Calculated properties

## Si$_2$GeSn (Cm), -3.6% uniaxial deformation along [100], cell otherwise fixed
DFT (LDA) results
mean distance to the nearest neighbour: 2.390 Å
shortest distance from Ge to its first shell of neighbours: 2.398 Å
longest distance from Ge to its first shell of neighbours: 2.579 Å

## indium gallium nitride (InGaN$_2$) (P3m1)
PET-OMat-S (machine-learned potential) results
shear modulus (Hill average): 76.68 GPa
Young's modulus (Hill average): 193.8 GPa
elastic constant C11: 241.0 GPa
elastic constant C12: 86.81 GPa
elastic constant C13: 72.78 GPa
elastic constant C33: 285.3 GPa

## Ca2YCP (P4/mmm)
DFT-r2SCAN results
density: 3.153 g/cm³
mean distance to the nearest neighbour: 2.606 Å
lattice constant a: 4.821 Å
lattice constant c: 4.805 Å
mean distance from the Ca site to its 2 nearest neighbours: 2.411 Å

## Ba2TiMoO6 (P4/mmm), -1% biaxial strain in the (001) plane
PET-OMAD-S (machine-learned potential) results
volume: 13 Å³/atom

## TiSi$_2$O$_6$ (C222), -3% (001) biaxial strain
DFT-PBE results
volume: 16 Å³/atom

## AlB$_2$N$_3$ (R32)
PET-OMAD-S (machine-learned potential) results
formation energy: -0.9 eV/atom

## Ba2PbTiO6 (Fm-3m)
SevenNet-l3i5+D3(BJ) (machine-learned potential) results
longitudinal speed of sound in a polycrystal: 5.872 km/s
transverse speed of sound in a polycrystal: 3.326 km/s
elastic Debye temperature: 452.0 K

## lithium silicide (Li$_2$Si) (R$\bar{3}$m), -3% strain applied along the [0001] axis
DFT-PBEsol results
mean transverse strain: 0.290 %

## titanium tin fluoride (TiSnF$_8$), nanosheet, isotropic in-plane strain of +2%
PET-MAD-S 1.6 (machine-learned potential) results
energy relative to the unstrained cell: 8.594 meV/atom
mean in-plane stress, positive in tension: 2.039 N/m

## magnesium zinc oxide (Mg$_7$ZnO$_8$) (Cmmm), -0.75% strain applied along the [100] axis
rigid-ion Morse (force field) results
volume: 9 Å³/atom

## HfSnS3O (Cm), +2.4% uniaxial strain along [010]
DFT-r2SCAN results
volume: 21 Å³/atom

## α-Ga$_2$O$_3$ (R$\bar{3}$c), -1.6% (0001) biaxial strain
MACE-MPA-0 (machine-learned potential) results
volume: 10 Å³/atom
measured: unstrained Ga2O3 (C2/m): volume = 10.44 Å³/atom (273 K, diffraction)